DFT results

At the GW (G₀W₀@r2SCAN) level, SrTe [#194] shows a calculated energy band gap of 3.31 eV. Experiment gives SrTe (Fm-3m) a smallest direct gap of 3.6 eV (optical spectroscopy).
At the r2SCAN+D3(BJ) level, Sr2SeH2 [I4/mmm] shows a V/N of 19.9 A^3/atom.
According to HSE06, AlIn3Se6 [#146] (on the lattice of In3AlS6) has a calculated energy band gap of 1.68 eV.
According to r2SCAN+rVV10, BaO6PbW [#149] has an effective mass of electrons of 0.48 m_0.